Computed values

PBEsol gives TaPtSi in F-43m (on the lattice of TaNiSi) a DOS within ~0.2 eV of EF of 0.952 states/eV per atom and an average vF of 3.224 10⁵ m/s.

PBEsol gives NdMn2Si2 in I4/mmm (+1.5% axial strain in the [110] direction) a DOS within ~0.2 eV of EF of 1.565 states/eV per atom, a spin polarisation in the vicinity of the Fermi level of 53.27 %, a largest on-site spin moment of 2.865 Bohr magnetons, a ΔE vs. the undeformed cell of 2.005 meV per atom and a uniaxial stress σ (positive in tension) of 2.942 GPa. Experiment gives unstrained NdMn2Si2 (I4/mmm) an ordered moment of 2.83 μB (for Nd, 1.6 K, neutron diffraction).

rev-vdW-DF2 gives Lu2AuAlSe5 in P3m1 (at a pressure of 1 GPa) a DOS within ~0.2 eV of EF of 0.160 states/eV per atom.

PBE predicts that a 2D sheet of HfSTe (remark: doubtful) has a DOS within ~0.2 eV of EF of 0.179 states/eV per atom.

r2SCAN+D3(BJ) gives TaPtTe4 in P2/m a DOS within ~0.2 eV of EF of 0.561 states/eV per atom.

r2SCAN+rVV10 predicts that L10 manganese aluminum has a DOS within ~0.2 eV of EF of 0.508 states/eV per atom, an average vF of 5.258 10⁵ m/s, a spin polarisation in the vicinity of the Fermi level of -45.47 %, an arithmetic mean of the Voigt and Reuss shear moduli of 88.77 GPa, a VRH Young's modulus of 213.3 GPa and an elastic modulus C11 of 307.5 GPa.

PBE+D3(BJ) predicts that In3NSb2 in Immm (at a pressure of 1.5 GPa) has a DOS within ~0.2 eV of EF of 0.330 states/eV per atom.

PBE predicts that TaNbP2 in Pmm2 (remark: doubtful) has a DOS within ~0.2 eV of EF of 0.098 states/eV per atom.

PBEsol gives LuNi2B2C in I4/mmm (+1.5% uniaxial strain along [110], other dimensions held) a DOS within ~0.2 eV of EF of 0.488 states/eV per atom, a ΔE vs. the undeformed cell of 2.561 meV per atom and a uniaxial stress σ (positive in tension) of 5.346 GPa.

r²SCAN gives CoAgCu4 in R-3m a DOS within ~0.2 eV of EF of 0.338 states/eV per atom, a spin polarisation in the vicinity of the Fermi level of -16.50 % and a largest on-site spin moment of 1.914 Bohr magnetons.

PBEsol predicts that CoV2RuO6 in R3 (+1% biaxial strain parallel to (0001)) has a DOS within ~0.2 eV of EF of 0.517 states/eV per atom, a spin polarisation in the vicinity of the Fermi level of 99.24 %, a largest on-site spin moment of 1.015 Bohr magnetons, a ΔE vs. the undeformed cell of 1.107 meV per atom and a direction-averaged in-plane stress σip (positive for tension) of 1.928 GPa.

PBE gives Pt2CuAl in P4/mmm (+3% axial strain in the [110] direction) a DOS within ~0.2 eV of EF of 0.184 states/eV per atom, an average vF of 5.941 10⁵ m/s, a ΔE vs. the undeformed cell of 7.307 meV per atom and a uniaxial stress σ (positive in tension) of 5.640 GPa.